TiGeO$_4$ (Cmmm) by r2SCAN+U → heat of formation -2.6 eV/atom
InIrO (P1) by r2SCAN → heat of formation -1.0 eV/atom
Rh$_2$ZrS$_5$ (C2/m) by r2SCAN+rVV10 → heat of formation -1.0 eV/atom
Mg2HgCdTe4 (I-4) by r2SCAN+rVV10 → heat of formation -0.7 eV/atom
Ca$_3$Ti$_2$VN$_6$ (P2$_1$/m), ISPIN = 1 by r2SCAN → heat of formation -1.5 eV/atom
CuZr$_2$MoN$_4$ (P1) by r2SCAN → heat of formation -1.1 eV/atom
Ca2CrNbN4 (P2/m) by r2SCAN → heat of formation -1.2 eV/atom
Sc3Si4Bi3 (P2/m) by r2SCAN+rVV10 → heat of formation -0.5 eV/atom
ZrSnGe (P21/m) by r2SCAN → heat of formation -0.5 eV/atom
Nb5B3 (Cmcm) by r2SCAN → heat of formation -0.6 eV/atom
ordered Zr$_{0.5}$Ti$_{0.5}$O$_2$ (Cmmm) by r2SCAN → heat of formation -3.5 eV/atom [measured: ZrTiO4 (Pbcn): formation enthalpy = -2024.1 kJ/mol (298 K)]
Ti$_2$Nb$_3$C (P$\bar{1}$) by r2SCAN → heat of formation -0.3 eV/atom
LaScHfO5 (C2/m) by r2SCAN → heat of formation -3.8 eV/atom
CuSnOF$_7$ (P4mm) by r2SCAN+rVV10 → heat of formation -1.8 eV/atom
HoTi$_3$Sn (Pmma) by r2SCAN → heat of formation -0.4 eV/atom
HfTi$_2$N$_4$ (P2/c) by r2SCAN → heat of formation -1.7 eV/atom
Rh2Nb4O15 (C2/c) by r2SCAN → heat of formation -2.1 eV/atom
Ta$_2$NO$_7$ (P$\bar{1}$) by r2SCAN+rVV10 → heat of formation -2.2 eV/atom
(ClOF$_3$)(ClF$_3$) (P2$_1$2$_1$2$_1$) by r2SCAN+rVV10 → heat of formation -0.6 eV/atom
CrNbS$_2$ (Pc) by r2SCAN+rVV10 → heat of formation -1.0 eV/atom
MgTiTe (P3m1) by r2SCAN+rVV10 → heat of formation -0.7 eV/atom
Ga$_3$SbSeS$_2$ (Cm) by r2SCAN+rVV10 → heat of formation -0.6 eV/atom
CaAg$_2$ (Imma) by r2SCAN+rVV10 → heat of formation -0.3 eV/atom [measured: formation enthalpy = -72 kJ/mol, or -0.25 eV per atom (by solution calorimetry)]
BaIrTe$_3$ (Pnma) by r2SCAN → heat of formation -0.9 eV/atom
LaYMgO$_4$ (Pnma) by r2SCAN → heat of formation -3.4 eV/atom
Co$_2$Pd$_7$Te$_6$ (C2) by r2SCAN → heat of formation -0.3 eV/atom
Zr$_2$GeO$_2$ (Cmcm) by r2SCAN → heat of formation -2.5 eV/atom
W$_2$O$_5$ (C2/c) by r2SCAN+U → heat of formation -2.1 eV/atom [measured: W2O5 (phase not stated): formation enthalpy = -337.9 kcal/mol (298 K)]
SrCa$_2$BiN$_3$ (C2/m) by r2SCAN → heat of formation -0.8 eV/atom
ZrAu$_2$AsP (Pmmn) by r2SCAN+rVV10 → heat of formation -0.6 eV/atom
Pt$_2$TiGe (I4/mmm) by r2SCAN → heat of formation -0.7 eV/atom
AgSnTe$_2$ (Pmmn) by r2SCAN+rVV10 → heat of formation -0.2 eV/atom